Simulation summary

compound	space group	case	method	remark	formation energy [eV/atom]	experiment
cubic Si4SnGe3	Pm-3m	-	PET-OMAD-S (machine-learned potential)	-	0.28	-
monoclinic HfTaNbN3	Cm	-	DFT (LDA)	doubtful: it includes the strain energy of another functional's geometry	-1.69	-
triclinic Hf4AgZnAlGa5	P-1	-	DFT-PBE	-	-0.33	-
InGaAlSb3	Imm2	-	DFT-PBEsol	-	-0.09	-
trigonal Ge5Si3	P3m1	-	DFT (LDA)	doubtful: it includes the strain energy of another functional's geometry	0.04	-
monoclinic Ge3SiO8	C2	-	MACE-MPA-0 (machine-learned potential)	-	-2.08	-
2H-silicon carbide	P63mc	-	DFT-PBE	-	-0.27	SiC (3C, F-43m): formation enthalpy = -66.9 kJ/mol (300 K)
InCr3O4Cl4	Pmm2	-	rVV10	-	-1.68	-
orthorhombic Ti2ZnSi	Pmmm	-	PET-OMat-S (machine-learned potential)	-	-0.42	-
monoclinic Sc2Al3InN6	C2/m	-	PET-MAD-S 1.6 (machine-learned potential)	-	-1.26	-
CsKAgSbCl6	F-43m	-	PET-MAD-S 1.6+D3(BJ) (machine-learned potential)	-	-1.52	-
antimony triiodide	-	2D sheet	DFT-PBEsol	-	-0.55	-
orthorhombic K2BiSbF12	Cmmm	-	DFT-PBE	-	-2.38	-
Ge3Sn	Pmn21	-	PET-MAD-S 1.6 (machine-learned potential)	-	0.04	-
Mg2Zn	P-62m	-	PET-OMat-S (machine-learned potential)	-	-0.01	-
cesium tin(IV) iodide double perovskite	-	-	MACE-MPA-0 (machine-learned potential)	-	-1.09	-
monoclinic ScYO3	Cm	-	DFT (LDA)	doubtful: it includes the strain energy of another functional's geometry	-3.83	-
Cd2Zn2S3Te	P3m1	-	DFT-r2SCAN	-	-0.70	-
monoclinic Ga2Al3As5	Cm	-	SCAN	doubtful: it includes the strain energy of another functional's geometry	-0.51	-
monoclinic Sb2SeTe2	Cm	2D sheet, 1 ML	rev-vdW-DF2	-	-0.11	-
tetragonal lead(II) oxide	P4/nmm	-	MACE-MPA-0 (machine-learned potential)	doubtful: it includes the strain energy of another functional's geometry	-1.24	formation enthalpy = -219.4 kJ/mol (298 K, Kubaschewski thermochemical tables)
rhombohedral NiCu2Al4	R3m	-	MACE-MPA-0 (machine-learned potential)	-	-0.05	-
monoclinic MgCd2Zn3O6	C2	-	MACE-MPA-0 (machine-learned potential)	-	-1.61	-
monoclinic FePdSi2	P21	-	DFT-r2SCAN	doubtful: it includes the strain energy of another functional's geometry	-0.25	-